HSE06 fit to orders, Monte Carlo run on ilmenite-type NiMnO3, transition: Curie finished: TC (HSE06, energy mapping) = 234 K [lab value: Curie temperature 437 K]
HSE06 fit to orders, Monte Carlo run on LiMnFeO4 (Imma), transition: Curie finished: TC (HSE06, energy mapping) = 62 K
HSE06 fit to orders, Monte Carlo run on inverse spinel NiFe2O4 (Imma), transition: Curie finished: TC (HSE06, energy mapping) = 675 K [lab value: NiFe2O4 (spinel, Fd-3m): Curie temperature 858 K (inverse spinel)]
HSE06 fit to orders, Monte Carlo run on Lu2Mn2O7 (Fd-3m) finished: TC (HSE06, energy mapping) = 48 K
HSE06 fit to orders, Monte Carlo run on spinel ZnCr2Se4 finished: TC (HSE06, energy mapping) = 92 K
HSE06 fit to orders, Monte Carlo run on Tl3FeO6 (R-3), transition: Curie finished: TC (HSE06, energy mapping) = 25 K
HSE06 fit to orders, Monte Carlo run on NiPtF6 (R-3) finished: TC (HSE06, energy mapping) = 7 K [lab value: Curie temperature 8 K]